With r2SCAN, we obtain for AuBiNa2O4 [C2/m] a volume of 15 Å³/atom. Calculations on AuTeU [P4/nmm] with PBE yield a volume of 26 Å³/atom. Calculations on Ge2LaLi4 [R-3m] with r2SCAN yield a volume of 20 Å³/atom. Calculations on VMoB4 [P21/m] with r2SCAN yield a volume of 9 Å³/atom. Calculations on LuO6SbSr2 [R-3] with r2SCAN yield a volume of 14 Å³/atom. With r2SCAN, we obtain for Br4Cu3H12N4 [I4/m] a volume of 13 Å³/atom. With r2SCAN+rVV10, we obtain for CsIO2F4 [P-1] a volume of 17 Å³/atom. With r2SCAN, we obtain for Ba2CeO6Zr [C2/m] a volume of 16 Å³/atom. Calculations on Ba2CoO6Sb [I4/mmm] with r2SCAN+U yield a volume of 13 Å³/atom. With r2SCAN, we obtain for SrPdCd2 [Cmcm] a volume of 24 Å³/atom. Experimentally, CaAl2O4 (P21/c) has a volume of 12.73 Å³/atom (diffraction). With r2SCAN, we obtain for monocalcium aluminate [P2/c] a volume of 11 Å³/atom. With r2SCAN+rVV10, we obtain for sodium iron arsenide [P4/nmm] a volume of 19 Å³/atom. With r2SCAN+U+rVV10, we obtain for F24Fe8K3 [C2] a volume of 16 Å³/atom. In the lab, Cl6Rb2W (Fm-3m) shows a volume of 27.42 Å³/atom (293 K, diffraction). With HSEsol, we obtain for Cl6Rb2W [I4/mmm] a volume of 28 Å³/atom. With r2SCAN, we obtain for Li3LuO3 [Pm-3m] a volume of 12 Å³/atom. With r2SCAN, we obtain for Ga3RbS5 [P21] a volume of 24 Å³/atom. With r2SCAN+rVV10, we obtain for CuPdS4 [P2/m] a volume of 17 Å³/atom. When PdS2 (Pbca) is measured, the volume is 18.99 Å³/atom (diffraction). Calculations on palladium disulfide [P-1] (no spin) with HSE06+D3 yield a volume of 18 Å³/atom. Calculations on HfMnO3 [R32] with r2SCAN yield a volume of 12 Å³/atom. With r2SCAN+U, we obtain for Fe2Mn3O8Si [P3m1] a volume of 11 Å³/atom. When KHSO4 (Pbca) is measured, the volume is 13.95 Å³/atom (diffraction). Calculations on potassium hydrogen sulfate [P212121] with r2SCAN+rVV10 yield a volume of 13 Å³/atom. Calculations on Cr5Li4O11 [C2/m] with r2SCAN yield a volume of 9 Å³/atom. With r2SCAN, we obtain for rocksalt scandium monocarbide [Fm-3m] a volume of 13 Å³/atom. Calculations on Cr3Ni [Pm-3m] (no spin) with r2SCAN yield a volume of 11 Å³/atom. Calculations on Br2F2Sn [I4/mmm] with r2SCAN+rVV10 yield a volume of 26 Å³/atom. Calculations on MgVH4 [R-3m] with PBE yield a volume of 7 Å³/atom. As measured, ReO2 (Pbcn) has a volume of 10.41 Å³/atom (diffraction). With r2SCAN, we obtain for β-rhenium dioxide a volume of 10 Å³/atom. Measurements on Rb2ZrF6 (P-3m1) find a volume of 17.60 Å³/atom (diffraction). Calculations on rubidium hexafluorozirconate [Fm-3m] with r2SCAN yield a volume of 19 Å³/atom. With r2SCAN, we obtain for F2O7Ru2Sr3 [P2/c] a volume of 13 Å³/atom. Calculations on Cl4CrH2Mo [P4/m] with r2SCAN+U yield a volume of 19 Å³/atom. With r2SCAN, we obtain for MgMn2O4Sr [I-42m] a volume of 13 Å³/atom. With r2SCAN, we obtain for SiSn2Y3 [Cmcm] a volume of 26 Å³/atom.